DFT results

Crystal	Symmetry	System	Theory	Remark	Result	measured
Ge2SSe3	C2	+2% biaxial strain in the (100) plane	revPBE	-	strain energy E_s 0.544 meV/atom; mean in-plane stress σ_∥ (positive = tensile) 0.295 GPa	-
CoNiGeSi	Pm	-	DFT-PBE	-	ΔE_f -0.3 eV per atom	-
Co-Pd-Ni compound CoPdNi2	I-4m2	-	PET-OMat-S (machine-learned potential)	-	ΔE_f 0.0 eV per atom	-
LiBiCl4 (lithium bismuth chloride)	C2/m	-	PBE+D3(BJ)	-	theoretical lowest direct band-gap energy E_dir 3.053 eV	-
paratellurite (tellurium(IV) oxide)	-	+0.8% biaxial strain in the (001) plane	DFT-PBE	-	lowest zone-center optical phonon frequency (negative if imaginary) 57.59 1/cm; average ε_∞ 5.554; isotropically averaged refractive index n(λ → ∞) 2.357; Δn (n_e − n_o) 0.142	unstrained TeO2 (P41212): refractive index = 2.26 (at 633 nm); unstrained TeO2 (alpha, tetragonal paratellurite, P41212): electronic permittivity = 5.38 (single crystal, along c, 300 K, FT-IR reflectance); unstrained TeO2 (paratellurite, P41212): size of the birefringence = 0.16 (single crystal, at 589 nm)
K4NaCl5 (potassium sodium chloride)	Immm	at 4 GPa	SevenNet-0 (machine-learned potential)	-	enthalpy difference with respect to the I4/m structure 0.080 meV/atom	-
scandium (Sc)	R-3m	+2% biaxial strain in the (0001) plane	DFT (LDA)	-	atomic volume 23 Å³ per atom	unstrained Sc (P63/mmc): volume = 25.00 Å³/atom (diffraction)
TiWN2 (titanium tungsten nitride)	P-6m2	-1% biaxial strain in the (0001) plane	SevenNet-l3i5 (machine-learned potential)	doubtful: it relaxed to a cell whose proportions differ from the given one's by over 8%	strain energy E_s 2.789 meV/atom; mean in-plane stress σ_∥ (positive = tensile) -4.483 GPa	-
HfV4C3 (hafnium vanadium carbide)	P6_3/mmc	at 7.5 GPa	SCAN	-	density of states within about 0.4 eV of the Fermi energy 0.634 states/eV per atom	-
layered Li2MnO3	C2/m	at 9 GPa	DFT (LDA)	-	atomic volume 7 Å³ per atom	Li2MnO3 (C2/m) at ambient pressure: volume = 8.32 Å³/atom (diffraction)
TaNbAs2 (tantalum niobium arsenide)	Pm	-	r2SCAN+rVV10	doubtful: it includes the strain energy of another functional's geometry	ΔE_f -0.1 eV per atom	-
Li4BN2Cl	P4/mmm	-	DFT-PBEsol	-	atomic volume 17 Å³ per atom	-